Simulation summary

- LiPtGa2 in Fm-3m: PBE magnetic moment 0.0 μB/atom
- Li₂CaNi₉ in R-3m: r2SCAN magnetic moment 0.4 μB/atom
- Ra₂LuSbO₆ in Fm-3m: r2SCAN magnetic moment 0.0 μB/atom
- LaTi2Ge2 in I4/mmm: r2SCAN+rVV10 (remark: the magnetic order is undecided) magnetic moment 0.4 μB/atom
- CrCoB in Pnma: r2SCAN magnetic moment 0.0 μB/atom
- SnP₇ in P-3: r2SCAN magnetic moment 0.0 μB/atom
- CsWF₆ in P-1: r2SCAN+U (remark: the magnetic order is undecided) magnetic moment 0.1 μB/atom
- MnCu₄In in P6₃mc: r2SCAN magnetic moment 0.7 μB/atom
- CrTiN2 in R-3m: r2SCAN magnetic moment 0.5 μB/atom
- Ba₂BeGe₃ in P6/mmm: r2SCAN+rVV10 magnetic moment 0.0 μB/atom
- RbFeS₂ in C2: r2SCAN magnetic moment 0.0 μB/atom
- CaFeNiAs₂ in I-4m2: r2SCAN magnetic moment 0.0 μB/atom [measured: CaFeNiAs2 (alloy, I4/mmm): saturation moment per atom 0.04 μB (1.8 K, SQUID magnetization isotherm)]